HSE06 hybrid DFT gives ordered CsBaAs0.5Sb0.5 (#99) (at 2 GPa) a calculated band-gap energy of 1.7 eV.

SCAN+rVV10 gives Hf2Ti2Ru (#166) a D(E) averaged from about 0.2 eV below to about 0.2 eV above EF of 0.653 states/eV per atom.

r2SCAN+SOC predicts that YRu2GeSi (#107) (+2% biaxial strain in the (001) plane) has an atomic volume of 17 Å^3/atom.

DFT (PBEsol) predicts that ordered Cs0.5Rb1.5PdTe2 (#5) has a mh* (harmonic average over directions) of 0.516 m_e, a shear modulus (VRH average) of 7.07 GPa, an aggregate Young's modulus Y (VRH) of 19.26 GPa, a highest zone-center phonon frequency of the computed cell of 201.4 cm^-1, an energy relative to the composition-weighted average of Cs2PdTe2 and Rb2PdTe2 in their Immm forms of 2.390 meV per atom and a Poisson's ratio from the Hill-averaged bulk and shear moduli of 0.361.

PET-OMAD-S (machine-learned potential) predicts that LiSr2NTe (#123) has an elastic constant C44 of 41.01 GPa, a Poisson's ratio from the Hill-averaged bulk and shear moduli of 0.196, a longitudinal acoustic velocity (polycrystalline average) of 4.589 km s⁻¹, a transverse elastic wave velocity in the polycrystal of 2.821 km s⁻¹ and a Debye temperature from elastic constants of 326.4 K.

r2SCAN meta-GGA predicts that CuPdP (F-43m) has an electron-phonon mass enhancement parameter λ of 0.734 and an electron mean free path at 300 K of 4.165 nm.

N12-SX gives MgGeN2 (#160) (+2% biaxial strain in the (10-10) plane) a calculated direct gap Eg,dir of 1.493 eV. When MgGeN2 (Pna21) is measured, the band gap is 4.28 eV (film, optical transmittance).

DFT (PBEsol) predicts that Au5Ge (P-1) has a calculated band-gap energy of 0.0 eV.

DFT (PBEsol) predicts that BaPbBiTaO6 (Cm) has an atomic volume of 15 Å^3/atom.

HSE06 hybrid DFT predicts that TaO (#129) has a D(E) averaged from about 0.2 eV below to about 0.2 eV above EF of 0.538 states/eV per atom and a ⟨vF⟩ of 4.524 10⁵ m/s.

HISS gives SrSb2HfO6 (R3) (remark: doubtful) a minimum optical phonon frequency ω_min at the Γ point (imaginary modes negative) of 27.48 cm^-1.

MACE-MPA-0 (machine-learned potential) gives ordered LiIn0.5Ga0.5O2 (#82) an atomic volume of 12 Å^3/atom.

r2SCAN meta-GGA predicts that ScTiN (#156) has a basal-plane ρλ of 13.28 10⁻¹⁶ Ω m² and a ρ × λ parallel to the c axis of 22.72 10⁻¹⁶ Ω m².

HSE06 hybrid DFT predicts that MgZr3N (Pmmm) (-2.4% biaxial strain in the (100) plane) has a calculated band-gap energy of 0.0 eV.

optB88-vdW predicts that OsOI2 (#71) (remark: without LO-TO splitting) has a top zone-centre optical mode of 760 cm^-1.

HSE06 hybrid DFT predicts that Sc3Ni2Zn (P4/mmm) (-1.2% biaxial strain in the (100) plane) has a D(E) averaged from about 0.2 eV below to about 0.2 eV above EF of 0.510 states/eV per atom, a strain-induced change in total energy of 1.766 meV per atom and a mean biaxial stress (tension positive) of -1.427 GPa.